InGaTeS in Ima2 by HSE06 (remark: doubtful: it includes the strain energy of another functional's geometry) -> InGaTe2–InGaS2 mixing energy (I4/mcm endmembers as reference) 20.31 meV per atom
SnZrCl6 in R-3, no. 148, point defect Sb_Sn, sublattice concentration 1/4 by r2SCAN -> M_tot per cell 1 μB, maximum local spin moment 0.257 μB
W3Mo2S10, sheet by PBEsol -> electron affinity (EA) 3.99 eV
Ru5Ni in R32, no. 155 by r2SCAN -> a 4.615 angstrom, unit cell dimension c 12.73 angstrom, density 11.96 g cm⁻³, avg. NN distance rNN 2.614 angstrom, minimum interatomic distance 2.614 angstrom
CuNiO2, (100) slab, ~7 Å thick, indexed on the ordered crystal's axes, outermost Cu replaced by Li by BEEF-vdW -> DOS within ~0.2 eV of EF 0.450 states/eV per atom, spin polarization near the Fermi level -74.94 %, maximum local spin moment 0.352 μB
Ti3RuPd4 in P4/mmm, (110) surface, 6.7 Å film by HSE06 (remark: doubtful: it includes the strain energy of another functional's geometry) -> surface energy σ 1.92 J m⁻²
Sr5S4Se in C2/m, no. 12 by TM -> harmonic mean of the directional hole effective masses 0.541 m₀
Mg6In2Ga in P-62m, no. 189 by PET-OMat-S (machine-learned potential) -> incompressibility 42 GPa
LiMg3W2Pd18 in I4mm, no. 107 by HISS -> DOS within ~0.4 eV of EF 0.351 states/eV per atom, Mg2WPd9–Li2WPd9 mixing energy (P4/mmm endmembers as reference) 2.016 meV per atom
Al12Si(001) in Im-3, no. 204, 3.8 Å thick layer by HSE06 (remark: doubtful) -> DOS within ~0.2 eV of EF 0.506 states/eV per atom
PdGaAl in I4mm, (100) surface, 8.3 Å film by SevenNet-l3i5 (machine-learned potential) -> surface energy σ 1.02 J m⁻²
MgLaNi2Ga2 in P-3m1, no. 164 by PBEsol -> elastic stiffness constant C33 137.8 GPa, elastic stiffness constant C44 36.00 GPa, Poisson's ratio (Hill) 0.310, polycrystalline longitudinal sound velocity 4.676 km s⁻¹, polycrystalline shear wave velocity 2.454 km s⁻¹, elastic-constant Debye temperature TD 314.3 K
CrAsSe in P2_13, no. 198, neutral point defect v_Cr, 24-atom simulation cell by PBEsol -> M_tot per cell 18 μB, maximum local spin moment 2.876 μB
ilmenite-type magnesium metagermanate, point defect Zr_Mg, sublattice concentration 1/8 by r2SCANh (remark: doubtful) -> computed max. energy gap near EF 2.637 eV; vs experiment: undoped MgGeO3 (Pbca): optical gap = 5.68 eV (polycrystal, 295 K, diffuse reflectance)
MgGe2I6 in C2/m, no. 12 by rSCAN -> average electron effective mass 0.49 m₀
BeHg3S4(100) in I-42m, no. 121, 11.2 Å thick layer by N12 -> valence band maximum below the vacuum level 6.11 eV
PtPd3Al3Si in R3, no. 146, point defect Ga_Pt, sublattice concentration 1/4 by r2SCAN -> substitutional energy 3.24 eV
VCr4Al, (101) slab, with a thickness of about 8 Å by PBEsol+DMFT -> maximum dynamically screened moment of a d shell in the paramagnetic state 0.742 μB, largest equal-time local magnetic moment of any d shell 2.214 μB, ratio of the quasiparticle effective mass to the band mass 1.378
CsZnInCl6(11-20) in P312, no. 149, 12.9 Å thick layer by HSE06 -> electron affinity (EA) 3.35 eV
Mg4Y5Ag in P4/mmm, no. 123, neutral point defect v_Y (site 2 of 3), 40-atom simulation cell by r2SCAN -> DOS within ~0.4 eV of EF 0.945 states/eV per atom
RbCaBrI2 in P2_1/m, no. 11, point defect S_Br, sublattice concentration 1/6 by r2SCAN+D3(BJ)-ATM -> M_tot per cell 1 μB
CaPdGe(010) in P2_1/c, no. 14, 5.7 Å thick layer by r2SCAN -> avg. NN distance rNN 2.632 angstrom, slab thickness d between the centres of the outermost atoms 4.134 angstrom, minimum interatomic distance 2.446 angstrom
CuO in P42/mmc, Pb substituting for Cu, 12.5% Pb by LDA -> DOS within ~0.4 eV of EF 0.531 states/eV per atom
La3Bi2Te in Immm, no. 71 by HSE06 -> computed band-gap energy 0.00 eV